Formula & Symmetry & System & Functional & Remark & Result & measured \\
\hline
potassium manganese chloride & P4/mbm & - & PBEsol+DMFT at 600 K & - & magnetic-ion PDOS normalized to the total DOS at the poorer DMFT gap edge (0 when the gap is absent or determined by a wide band) 0.0 %; mean persistent Mn moment (DMFT) 4.9 μ_B & - \\
Cs₃TaS₄ & P2₁3 & - & r²SCAN+rVV10 & - & net magnetization 0.00 μB/atom & - \\
arsenic(III) iodide & R3̄ & - & rev-vdW-DF2 & - & net magnetization 0.00 μB/atom & - \\
YZnPO & R3̄m & - & r²SCAN & - & ρ_calc 5.09 g/cm^3; E_compound − E_competing phases -39 meV per atom; cohesive energy of the solid 5.04 eV per atom & - \\
Li₂NiFeO₄ & I4̄m2 & - & r²SCAN & - & largest site-resolved magnetic moment 3.15 μ_B; μ_0M_s 0.00 T; abs(P(E_F)) 31 %; ferromagnetic stabilization energy relative to the lowest competing magnetic order -39 meV per magnetic atom & - \\
KMn₄O₈ & C2/m & - & HSE & - & net magnetization 0.38 μB/atom & - \\
RaSrSF₂ & P4/nmm & - & r²SCAN+rVV10 & - & volume 22.7 Å³ per atom & - \\
Hg3O(SO4) & Cm & - & r²SCAN & - & net magnetization 0.00 μB/atom & - \\
MgCr₂MoO₆ & R3 & - & r²SCAN+rVV10 & the magnetic order is undecided & net magnetization 0.00 μB/atom & - \\
Gd₂BeO₄ & P2₁/c & - & r²SCAN & - & volume 11.5 Å³ per atom & - \\
MgMnTe2 & Imm2 & - & r²SCAN+rVV10 & - & net magnetization 0.00 μB/atom & - \\
MgAlSiN₃ & P2₁ & - & DD-r²SCANH & - & smallest vertical gap relative to the band gap E_g, both from DD-r2SCANH 0.27 eV & - \\
TaRh₃B & Pm3̄m & - & r²SCAN & - & ρ_calc 12.35 g/cm^3; cohesive energy of the solid 6.39 eV per atom; density of states at the Fermi energy 1.02 per eV per atom & - \\
double perovskite Ca₂CoReO₆ & - & - & GGA-PBE & - & ΔE_f -2.08 eV per atom & - \\
VB₄ & Immm & - & GGA-PBE & - & net magnetization 0.00 μB/atom & - \\
NaFe₁₁O₁₆ & P2/m & - & r²SCAN+U & the magnetic order is undecided & largest site-resolved magnetic moment 3.96 μ_B; μ_0M_s 0.50 T; abs(P(E_F)) 100 %; ferromagnetic stabilization energy relative to the lowest competing magnetic order -218 meV per magnetic atom & - \\
potassium aluminium sulfate & R3̄ & - & HSE & - & volume 13.3 Å³ per atom & KAl(SO4)2 (P321): volume = 12.72 Å³/atom (diffraction) \\
Cs₃SbBr₆ & R3̄ & - & r²SCAN+rVV10 & - & ΔE_f -1.51 eV per atom & - \\
tribarium diantimonide & P3̄m1 & - & GGA-PBE & - & volume 45.0 Å³ per atom & - \\
LiCr₂O₄ & Pmn2₁ & - & r²SCAN+U & - & largest site-resolved magnetic moment 2.19 μ_B; μ_0M_s 0.88 T; abs(P(E_F)) 100 %; ferromagnetic stabilization energy relative to the lowest competing magnetic order 36 meV per magnetic atom & - \\
La₂RhBr₂ & R3̄m & - & r²SCAN+D3 & - & ρ_calc 5.80 g/cm^3; density of states at the Fermi energy 0.61 per eV per atom & - \\
KMn₄Sb₂As & P4/mmm & - & GGA-PBE & - & ΔE_f -0.08 eV per atom & - \\
LaBiO2Cl2 & P4mm & - & r²SCANh & - & calculated energy band gap 3.59 eV & - \\
ScU3O6(OH)6 & R-3 & - & r²SCAN+U & - & ΔE_f -2.53 eV per atom & - \\
Fe3Co2RhSi2 & P-4m2 & - & r²SCAN & - & largest site-resolved magnetic moment 3.02 μ_B; μ_0M_s 1.39 T; abs(P(E_F)) 98 %; ferromagnetic stabilization energy relative to the lowest competing magnetic order 249 meV per magnetic atom & - \\
Np₂Rh₂In & P4/mbm & - & r²SCAN & - & incompressibility 104 GPa & - \\
strontium cyanate & P2₁/c & - & r²SCAN+rVV10 & - & rigidity modulus 41 GPa; elastic modulus (E) 107 GPa & - \\
ferrous fluoride & Pbcn & - & GGA-PBE & - & volume 12.0 Å³ per atom & FeF2 (P42/mnm): volume = 12.17 Å³/atom (diffraction) \\
Tc2OBr4Cl2 & C2/m & - & r²SCAN+rVV10 & - & ΔE_f -0.80 eV per atom & - \\
RaBa₂WO₆ & I4/m & - & HSE & - & ΔE_f -2.61 eV per atom & - \\
Pd₂Au₂Sn₅Bi₃ & P1 & no spin & r²SCAN & - & rigidity modulus 12 GPa; elastic modulus (E) 33 GPa & - \\
Ta₃As₂Te₂ & R3m & - & r²SCAN & - & ρ_calc 10.28 g/cm^3; E_compound − E_competing phases 33 meV per atom; cohesive energy of the solid 5.39 eV per atom; density of states at the Fermi energy 0.42 per eV per atom & - \\